{"formula": "Ac", "sg": "Fm-3m", "case": "(110) surface, 9.8 Å film", "xc": "PBEsol", "surface energy [J/m²]": 0.79}
{"formula": "AlN", "sg": "Fm-3m", "xc": "PBE", "volume [Å³ per atom]": 8.5, "measured": "AlN (P63mc): volume 10.43 Å³/atom (diffraction)"}
{"formula": "ScInGa2O6", "sg": "R3", "xc": "PBEsol", "lattice constant a [Å]": 5.218, "lattice constant c [Å]": 13.91}
{"formula": "Mn₂SeTe", "sg": "#99", "case": "isolated sheet, 1 layer", "xc": "rev-vdW-DF2", "magnetic moment [μB per atom]": 0.69}
{"formula": "wurtzite AlAs", "case": "(112̄0) face, 8.0 Å film", "xc": "MACE-MPA-0+D3(BJ) (machine-learned potential)", "surface energy [J/m²]": 0.82}
{"formula": "BaSb₂O₆", "sg": "#162", "xc": "PBEsol+D3(BJ)", "theoretical widest gap near the Fermi level [eV]": 2.994, "theoretical gap between filled and empty levels [eV]": 2.994}
{"formula": "Hf2ZrAl", "sg": "Pmm2", "case": "Sc substituting for Hf (next to 4 Al, 6 Hf and 2 Zr), 1 in 16", "xc": "PW91", "remark": "doubtful: it includes the strain energy of another functional's geometry", "substitution energy [eV]": 0.01}
{"formula": "3R-MoS₂", "sg": "#160", "case": "isolated sheet, 3 layers", "xc": "PBE+D3(BJ)", "theoretical band gap [eV]": 1.00}
{"formula": "TaIrCo₂", "sg": "#123", "case": "neutral tantalum-site vacancy (VTa), 32-atom cell, from the pure elements", "xc": "PBEsol", "formation energy [eV]": 4.82}
{"formula": "TaWS2Se2", "sg": "Cm", "case": "sheet, 1 layer", "xc": "PBE+D3(BJ)", "formation energy [eV per atom]": -0.74}
{"formula": "Pt3PdSb8", "sg": "R-3", "xc": "MACE-MPA-0 (machine-learned potential)", "bulk modulus [GPa]": 89}
{"formula": "antifluorite Li2S", "sg": "Fm-3m", "xc": "SCAN", "volume [Å³ per atom]": 15.4, "measured": "volume 15.62 Å³/atom (diffraction)"}